DFT results

[r2SCAN+D3(BJ)-ATM] La2 Sc1 Sn2 (Immm): volume = 30.4 Å³ per atom
[DFT (r2SCAN)] Ni3 W1 (P63/mmc), +1.2% biaxial strain in the (11-20) plane: density of states within about 0.2 eV of the Fermi level = 0.885 states/eV per atom, energy relative to the unstrained cell = 4.226 meV/atom, mean in-plane stress, positive in tension = 5.167 GPa
[PET-OMat-S+D3(BJ) (machine-learned potential)] C3H12AlN (R3m), +3.6% biaxial strain in the (11-20) plane, other dimensions held: energy relative to the unstrained cell = 1.280 meV/atom, mean in-plane stress, positive in tension = 0.486 GPa
[PBEsol+D3(BJ)] Cs2 S3 Si1 (C2/m): theoretical smallest direct gap = 2.947 eV
[MACE-MPA-0 (machine-learned potential)] LaBi4ScO9 (Cm): lowest optical phonon at the zone centre (negative if imaginary) = -100.0 cm⁻¹
[LAK] defect pyrochlore potassium metatantalate: volume = 15.1 Å³ per atom [observed: KTaO3 (Pm-3m): volume = 12.69 Å³/atom (298 K, diffraction)]
[BEEF-vdW] barium nickel trioxide (BaNiO3) (P63mc), +0.75% biaxial strain in the (0001) plane: energy relative to the unstrained cell = 0.605 meV/atom, mean in-plane stress, positive in tension = 1.284 GPa
[hybrid DFT (HSE06)] C2 N2 Nb1 Ti3 (R3m): density of states within about 0.2 eV of the Fermi level = 0.284 states/eV per atom
[N12-SX] Pt1 S6 Sn1 V1 (Cm): largest spin moment on one atom = 0.974 μB
[DFT (r2SCAN)] La4 Se3 Sn1 (I4/mmm), -1.5% uniaxial strain along [110]: lattice constant a = 6.224 Å, lattice constant c = 12.49 Å, density = 6.256 g/cm³, mean distance to the nearest neighbour = 3.099 Å, shortest distance from La to its first shell of neighbours = 3.077 Å, longest distance from La to its first shell of neighbours = 3.168 Å
[HSE03] Ca1 Cu4 In2 Sn1 (R-3m): theoretical band gap = 0.00 eV
[r2SCAN+D3(BJ)] C2 Cu1 F6 O6 S2 (P-1), -0.5% uniaxial strain along [010]: net moment = 0.06 μB per atom
[DFT (r2SCAN)] NbW2Mo4 (I4mm): theoretical band gap = 0.00 eV
[SevenNet-0 (machine-learned potential)] In5Ga3P4As4 (Cm), +0.5% biaxial strain in the (010) plane: volume = 25.7 Å³ per atom
[hybrid DFT (HSE06)] La4Ru4AlGa (C2): density of states within about 0.2 eV of the Fermi level = 0.307 states/eV per atom
[DFT-PBEsol] BaMoWO6 (P-31c): volume = 15.2 Å³ per atom
[hybrid DFT (HSE06)] Sr3SnTe4 (Pmm2), +1% uniaxial strain along [001]: theoretical smallest direct gap = 1.301 eV, energy relative to the unstrained cell = 0.456 meV/atom, uniaxial stress, positive in tension = 0.419 GPa
[PBEsol+SOC] Al1 Mo6 Si1 (P4/mmm): density of states within about 0.2 eV of the Fermi level = 0.856 states/eV per atom
[optB88-vdW] K2CdPb (Cmcm): volume = 37.8 Å³ per atom [observed: K2CdPb (Ama2): volume = 38.04 Å³/atom (diffraction)]
[DFT (r2SCAN)] CdI3 (C2): theoretical band gap = 2.15 eV
[hybrid DFT (HSE06)] ZnSnCl6 (P3): volume = 25.5 Å³ per atom
[DFT (r2SCAN)] BaCaO2 (P4/mmm): energy of formation = -2.78 eV per atom
[hybrid DFT (HSE06)] Fe2 N3 Na1 Sr2 (C2/c), -4.5% uniaxial strain along [100], other dimensions held: net moment = 0.00 μB per atom
[SevenNet-l3i5 (machine-learned potential)] In2 Sc6 Sn1 Zn6 (C2/m): volume = 19.3 Å³ per atom
[PBEsol+DMFT] Fe1 Lu1 O6 Sr2 (Fm-3m), +1% biaxial strain in the (001) plane (remark: not the ground state): largest lasting moment of a d shell in the paramagnet = 2.901 μB, largest instantaneous moment of a d shell = 3.158 μB
[EAM (force field)] Ag3 Co1 Ni4 (P4mm): volume = 13.7 Å³ per atom
[DFT (r2SCAN)] Ge2 Ni2 Ru5 Si2 (P3m1): density of states within about 0.4 eV of the Fermi level = 0.723 states/eV per atom
[DD-PBE0] trimagnesium diphosphide (Mg3P2) (C2/m), -2.4% biaxial strain in the (001) plane, other dimensions held: theoretical smallest direct gap = 2.563 eV [observed: unstrained Mg3P2 (Ia-3): band gap = 1.6 eV (approximate value)]
[WC] Cr3 Mn2 Mo2 Ru1 (Pmmm) (remark: doubtful): net moment = 0.41 μB per atom
[optB88-vdW] Nb8 V1 (I4/mmm): density of states within about 0.2 eV of the Fermi level = 1.490 states/eV per atom
[rMS-RPBEl] HfNb3Co8Cu4 (Pm-3m), on the lattice of HfNb3Co8Al4: density of states within about 0.4 eV of the Fermi level = 0.656 states/eV per atom
[PET-OMat-S (machine-learned potential)] B1 Mo1 O4 (I-4) (remark: doubtful: it relaxed to a cell whose proportions differ from the given one's by over 8%): shear modulus (Hill average) = 11.48 GPa, Young's modulus (Hill average) = 28.51 GPa, elastic constant C11 = 44.24 GPa, elastic constant C12 = -9.12 GPa, elastic constant C13 = 18.16 GPa, elastic constant C33 = 30.71 GPa